Calculated properties

- Pd2Ag2Zn in I4/mmm: LAK calculated VBM–CBM gap 0.0 eV
- La₆AsPSe₄ in C2/m: GGA-PBEsol calculated VBM–CBM gap 0.0 eV
- Ti₃Al in I4/mmm, on the lattice of Ti3In: HSE calculated VBM–CBM gap 0.0 eV; vs experiment: unstrained Ti3Al (P63/mmc): band gap = 0 eV (metallic, no gap)
- B2 CaO: HSE calculated VBM–CBM gap 4.5 eV; vs experiment: CaO (Fm-3m): band gap = 7.0 eV
- delafossite CuGaO2 in R-3m, +1% biaxial strain in the (10-10) plane: GW (G0W0 from PBEsol) calculated VBM–CBM gap 2.0 eV; vs experiment: unstrained CuGaO2 (R-3m): band gap = 2.55 eV (powder, optical absorption)
- ScZrN₂ in P4/mmm: HISS calculated VBM–CBM gap 0.0 eV
- PtAu2In in P4/mmm: HISS calculated VBM–CBM gap 0.0 eV
- MgZr₂Pd₃ in P4/mmm: HISS calculated VBM–CBM gap 0.0 eV
- ScAl₅N₆ in P-4m2, -1.6% biaxial strain in the (110) plane: GGA-PBEsol calculated VBM–CBM gap 2.5 eV
- Cs₂PtH₂ in I4/mmm: GGA-PBEsol calculated VBM–CBM gap 1.5 eV
- Mg₂Ni₃As in R-3m: HSE calculated VBM–CBM gap 0.0 eV
- VSTe in R-3m: r2SCAN+D3(BJ) calculated VBM–CBM gap 0.0 eV